DFT (PBEsol) run on Ti4SiC2S (P-6m2), P substituting for C, 1 in 8 finished: density of states within about 0.4 eV of the Fermi energy = 0.378 states/eV per atom
DFT (LDA) run on tetragonal Zn₂GeO₄ (I4₁/amd, No. 141), B_Ge, 1 out of 4 (remark: doubtful: it includes the strain energy of another functional's geometry) finished: energy of substitution = 0.79 eV
r2SCAN+SOC run on hexagonal Ti₂TaCu₆(11-20) surface (P6/mmm, No. 191), 10.9 Å thick layer finished: workfunction = 4.88 eV
DFT (LDA) run on tetragonal RuRh₂Co (P4/mmm, No. 123) finished: net magnetization = 0.40 Bohr magnetons per atom
DD-PBE0 run on monoclinic SrNb₂V₂O₁₁ (Cm, No. 8), Hf_V (site 1 of 2), 1 out of 4 finished: calculated largest gap near EF = 2.998 eV, calculated ε(lowest unoccupied) − ε(highest occupied) = 2.998 eV, total spin magnetic moment of the cell = 1 μB, largest single-site spin moment (m_max) = 0.813 μB [experiment: undoped SrNb2V2O11 (Cm): band gap = 2.01 eV (powder, UV-vis diffuse reflectance)]
GW (G₀W₀@PBEsol) run on trigonal MgBe₂P₂(11-20) surface (P-3m1, No. 164), 12.7 Å thick layer finished: calculated direct band gap = 1.930 eV
DFT (r2SCAN) run on rhombohedral Mg₃Rh₃In (R-3m, No. 166), neutral In_Mg, vs. pure elements, 28 atoms/cell finished: formation energy E_f = -0.33 eV
PET-OMat-S (machine-learned potential) run on orthorhombic Co₃NiCu₃ (Imm2, No. 44) finished: volume per atom = 11.2 Å³/atom
r2SCAN+SOC run on orthorhombic TaPd₂ (Immm, No. 71), Na_Ta, 1 out of 9 (remark: doubtful: it includes the strain energy of another functional's geometry) finished: energy of substitution = 2.04 eV
HISS run on clinopyroxene MgGeO₃, Ru_Ge, 1 out of 8 finished: calculated largest gap near EF = 3.779 eV, calculated ε(lowest unoccupied) − ε(highest occupied) = 3.779 eV [experiment: undoped MgGeO3 (Pbca): optical gap = 5.68 eV (polycrystal, 295 K, diffuse reflectance)]
DFT (PBEsol) run on CoMn2TiO6 (R3), Mg substituting for Mn (site 1 of 2), 1 in 8 finished: energy of substitution = -2.21 eV
DFT (PBEsol) run on monoclinic Ca₂Ta₂O₇ (C2/m, No. 12), Mo_Ta, 1 out of 6 finished: total spin magnetic moment of the cell = 1 μB
hybrid DFT (HSE06) run on MnPd2Ga (P4/mmm), neutral Mn vacancy, 32-atom cell, from the pure elements (remark: doubtful: it includes the strain energy of another functional's geometry) finished: formation energy E_f = 0.79 eV
HSE06+D3 run on monoclinic ordered HfS₁.₅Se₀.₅ (Pm, No. 6), 2D form, 2-layer stack finished: calculated direct band gap = 1.661 eV, hole effective mass mh* harmonically averaged over directions = 0.241 m_0
N12 run on orthorhombic Zn₆S₅Se (C222, No. 21), neutral V_S (site 1 of 3), vs. pure elements, 24 atoms/cell (remark: doubtful: it includes the strain energy of another functional's geometry) finished: formation energy E_f = 3.87 eV
WC run on monoclinic ZnWO₄ (P2/c, No. 13), As_O (2-fold site), 1 out of 16 (remark: doubtful: it includes the strain energy of another functional's geometry) finished: energy of substitution = 7.08 eV
DFT (r2SCAN) run on monoclinic ordered Cd₀.₄Hg₀.₄Zn₀.₂S (Cm, No. 8) finished: unit cell dimension a = 13.58 Å, b = 4.082 Å, c lattice constant = 10.05 Å
HISS run on Ti8AlSb2 (C2/m), (110) surface, 11.8 Å film finished: workfunction = 3.61 eV
hybrid DFT (HSE06) run on monoclinic ordered Cd₀.₂₅Zn₀.₇₅O (Pm, No. 6), Y_Zn (site 2 of 3), 1 out of 12 finished: calculated largest gap near EF = 1.837 eV, calculated ε(lowest unoccupied) − ε(highest occupied) = 0.000 eV [experiment: Cd0.25Zn0.75O (alloy, P63mc): band gap = 2.46 eV (film, near-band-edge luminescence)]
hybrid DFT (HSE06) run on triclinic ordered W₂SnTe₀.₅S₃.₅Se₂ (P1, No. 1), far configuration (remark: doubtful: the cells may differ in a second way, such as a distortion that only some of them made, so their differences needn't come from the stated change) finished: calculated largest gap near EF = 0.771 eV, calculated ε(lowest unoccupied) − ε(highest occupied) = 0.771 eV
PET-OMat-S (machine-learned potential) run on Cr2GaC (R3m) finished: Hill-averaged shear modulus GH = 115.5 GPa, aggregate Young's modulus Y (VRH) = 282.0 GPa, elastic stiffness constant C11 = 314.9 GPa, elastic stiffness constant C12 = 78.79 GPa, elastic stiffness constant C13 = 101.8 GPa, elastic stiffness constant C33 = 323.2 GPa
SCAN+rVV10 run on monoclinic In₂GaP₂Sb(010) surface (Cm, No. 8), 8.4 Å thick layer finished: electron affinity = 3.86 eV
PBEsol+DMFT run on monoclinic Sc₆Mn₃Al₂GaC₃ (C2/m, No. 12) finished: largest lasting magnetic moment of any d shell in the paramagnetic regime = 0.546 μB, maximum instantaneous local moment of a d shell = 2.060 μB, quasi-particle mass in units of the bare band mass = 1.391
SCAN+rVV10 run on trigonal Ca₃AuIn₃Ge₂ (P31m, No. 157), neutral V_In, calculated in a cell of 27 atoms finished: density of states within about 0.4 eV of the Fermi energy = 0.262 states/eV per atom